Calculated properties

[EAM (force field)] gold, -3% equibiaxial strain in (111): mean atomic volume = 16.6 Å³ per atom; vs experiment: unstrained Au (Fm-3m): volume 16.88 Å³/atom (293 K, diffraction)
[DFT-PBEsol] rhombohedral AlZrCN (space group R3m): mean atomic volume = 10.8 Å³ per atom
[hybrid DFT (HSE06)] monoclinic PbGeSTe (space group Cm): mean atomic volume = 27.8 Å³ per atom
[DFT (LDA)] hexagonal ZrCuSn (space group P63mc), +1.5% equibiaxial strain in (0001): mean atomic volume = 18.1 Å³ per atom
[MEAM (force field)] L12 Pt3Al, -1.2% equibiaxial strain in (001): mean atomic volume = 14.4 Å³ per atom
[PET-MAD-S 1.6 (machine-learned potential)] monoclinic Y5InN6 (space group P2/m): mean atomic volume = 14.4 Å³ per atom
[Tersoff (force field)] tetragonal GeSi3 (space group P-4m2), -0.75% equibiaxial strain in (001): mean atomic volume = 20.5 Å³ per atom
[vdW-DF2] hexagonal CdHOBr (space group P63mc): mean atomic volume = 18.2 Å³ per atom
[DFT (LDA)] monoclinic KSbO2 (space group C2/c): mean atomic volume = 17.1 Å³ per atom
[DFT-PBEsol] YScO3 (space group P63/mmc): mean atomic volume = 13.3 Å³ per atom
[SevenNet-0 (machine-learned potential)] HfTiN2O (space group I4mm): mean atomic volume = 15.9 Å³ per atom
[MS-PBEl] tetragonal Y3Ir2Pd (space group P4/mmm): mean atomic volume = 20.4 Å³ per atom
[PET-OMAD-S (machine-learned potential)] trigonal magnesium orthosilicate (space group P-3m1), +1% equibiaxial strain in (0001): mean atomic volume = 10.7 Å³ per atom; vs experiment: unstrained Mg2SiO4 (Pnma): volume 10.34 Å³/atom (diffraction)
[hybrid DFT (HSE06)] orthorhombic CsKAgF5 (space group Pmmm) (remark: doubtful: it relaxed to a cell whose proportions differ from the given one's by over 8%): mean atomic volume = 21.2 Å³ per atom
[DFT (r2SCAN)] tetragonal La3Zn2Sn (space group P4/mmm): mean atomic volume = 27.9 Å³ per atom
[r2SCAN+SOC] trigonal TlMgYCl6 (space group P312): mean atomic volume = 30.3 Å³ per atom
[r2SCAN+D3(BJ)-ATM] Pt4Au (space group R-3m): mean atomic volume = 15.6 Å³ per atom
[DFT (LDA)] 1T-hafnium disulfide, at 2 gigapascals: mean atomic volume = 19.8 Å³ per atom
[PET-MAD-S 1.6 (machine-learned potential)] hexagonal ScAgGa (space group P-6m2), uniaxially strained by +1.5% along [1-100]: mean atomic volume = 18.5 Å³ per atom
[PET-MAD-S 1.6 (machine-learned potential)] rhombohedral Cd4Zn3S5Te2 (space group R3m), at 1.5 gigapascals: mean atomic volume = 24.6 Å³ per atom
[PET-OMat-S (machine-learned potential)] tetragonal iron disilicide (space group I4/mcm) (remark: not the ground state): mean atomic volume = 12.4 Å³ per atom; vs experiment: FeSi2 (P4/mmm): volume 12.47 Å³/atom (diffraction)
[hybrid DFT (HSE06)] rhombohedral In2C3N6 (space group R-3c): mean atomic volume = 14.2 Å³ per atom
[DFT-PBEsol] Li2ThSnSe4 (space group P2/m), -3% biaxial strain in the (001) plane: mean atomic volume = 23.0 Å³ per atom
[hybrid DFT (HSE06)] trigonal KLiMgTe2 (space group P3m1): mean atomic volume = 31.6 Å³ per atom